First-principles data

crystal; space group; system; functional; remark; volume [Å³/atom]; measured
trigonal Te; P3121, trigonal; -; r2SCAN meta-GGA; doubtful: it relaxed to a cell whose proportions differ from the given one's by over 8%; 36.1; volume 34.00 Å³/atom (diffraction)
FeCdSr2O4; I4/mmm, tetragonal; -; PET-OMat-S (machine-learned potential); -; 15.1; -
ordered Ba0.5Sr0.5TiO3; Fm-3m, cubic; -1.5% biaxial strain in the (001) plane; MACE-MPA-0+D3(BJ) (machine-learned potential); -; 12.2; -
InSc5N6; C2/m, monoclinic; -0.5% biaxial strain in the (100) plane; WC; -; 11.4; -
AgMo7; C2/m, monoclinic; +1% biaxial strain in the (001) plane; EAM (force field); -; 16.2; -
ordered Sn0.5Si0.25Ge0.25O2; Pmmm, orthorhombic; +0.5% biaxial strain in the (001) plane; DFT (PBEsol); -; 10.6; -
Cu5Mg3; C222, orthorhombic; -1% uniaxial strain along [001]; EAM (force field); -; 16.0; -
Cd2SSe; P4/mmm; -1% biaxial strain in the (001) plane; DFT (PBEsol); -; 20.8; -
Ge2SiN4; P21/m, monoclinic; -2% uniaxial strain along [100]; SevenNet-l3i5 (machine-learned potential); -; 11.9; -
PtCo6Fe; P4/mmm, tetragonal; -0.75% biaxial strain in the (110) plane; PET-OMat-S (machine-learned potential); -; 11.5; -
ordered Zr0.25Ti0.75Si0.75Ge0.25; Pm, monoclinic; -; PET-OMAD-S (machine-learned potential); -; 15.5; -
CaPb2; P63/mmc; -; optB88-vdW; -; 33.9; -
zinc-blende GaN; F-43m, cubic; +1.5% uniaxial strain along [111]; DFT (PBE); -; 11.9; unstrained GaN (P63mc): volume 11.52 Å³/atom (diffraction)
Tl2Ge2Cl3Br3; P-4m2; at 1 GPa; DFT (PBEsol); -; 28.2; -
BaPbHf2O6; Amm2; -; DFT-LDA; -; 13.9; -
Nb2TaSrO6; Amm2, orthorhombic; -; DFT (PBE); -; 13.1; -